Calculations on monoclinic ordered ZrI0.5Br1.5 (space group Pm) with r2SCAN+rVV10 yield an energy of formation of -1.37 eV per atom.
Calculations on monoclinic Fe3Br5F2 (space group P2/m) with r2SCAN+U yield an energy of formation of -1.26 eV per atom.
In the lab, InBr (Cmcm) shows a band gap of 2.13 eV (an indirect exciton gap, at 2 K, by wavelength-modulated absorption, on a single crystal). With HSE06, we obtain for InBr (space group Fm-3m) a theoretical band gap of 1.77 eV.
Calculations on tetragonal Li2ZnO2 (space group I-42d) with r2SCANh yield a theoretical least direct gap of 3.75 eV and a density of 3.63 g/cm³.
Calculations on orthorhombic Lu2H2TeSe (space group Pmc21) with rev-vdW-DF2 yield a net moment of 0.00 μB per atom.
With r2SCAN, we obtain for CsMnVO4 (space group F-43m) a lesser of the donor's d share of the valence edge and the acceptor's d share of the conduction edge of 60 %.
With PBE, we obtain for rhombohedral La2ScRh3 (space group R-3m) a volume of 20.8 Å³ per atom.
As measured, CdBr2 (R-3m) has a band gap of 4.47 eV. Calculations on CdBr2 (space group P63mc) with HSE06 yield a theoretical band gap of 4.07 eV.
With r2SCAN, we obtain for tetragonal copper ferrite a volume of 10.5 Å³ per atom.
Calculations on PtSeS (space group Pc) with r2SCAN+rVV10 yield a volume of 20.9 Å³ per atom.
Experiment gives NaFeO2 (phase not stated) a density of 4.05 g/cm³. With r2SCAN+U, we obtain for cubic sodium ferrite (space group Fd-3m) a density of 2.46 g/cm³.
With HSE06, we obtain for triclinic Tl3SbS4 (space group P-1) a theoretical band gap of 2.20 eV.
With PBE, we obtain for orthorhombic TaOsSi (space group Pnma) an energy of formation of -0.55 eV per atom.
Calculations on tetragonal K2HgSe4 (space group I-42d) with HSE06 yield a theoretical least direct gap of 2.37 eV.
Calculations on orthorhombic Sr6ThO8 (space group Cmmm) with r2SCAN yield a volume of 18.3 Å³ per atom.
Calculations on rhombohedral ZrTaO3F3 (space group R3) (NM calculation) with r2SCAN yield a theoretical band gap of 4.25 eV.
Calculations on tetragonal Y2HfO4Cl2 (space group I4/mmm) with r2SCAN+D4 yield an energy of formation of -3.55 eV per atom.
With PBE, we obtain for hexagonal DyPdCd (space group P-62m) a volume of 21.9 Å³ per atom.
With r2SCAN+rVV10, we obtain for orthorhombic CuHgSbSe2S (space group Cmc21) an energy of formation of -0.19 eV per atom.
Calculations on rhombohedral ReP2O7 (space group R-3) with HSE06 yield a theoretical band gap of 3.41 eV.
With r2SCAN, we obtain for cubic LiMnRhGa (space group F-43m) a volume of 13.6 Å³ per atom.
In the lab, CrCl2 (Pnnm) shows an ordered moment of 3.68 μB (for Cr, 4.2 K). Calculations on monoclinic chromium(II) chloride (space group P21/m) with r2SCAN+U+rVV10 yield a largest atomic moment of 3.38 μB, a magnetisation of 0.00 T and a lead of parallel spins over the best other order of -49 meV per magnetic atom.
Calculations on cubic Mn7O8(AsO4) (space group F-43m) with r2SCAN yield an energy of formation of -1.89 eV per atom.
With r2SCAN, we obtain for monoclinic Mg2TaWN5 (space group Cm) a density of 7.92 g/cm³ and a cohesive energy of 5.74 eV/atom.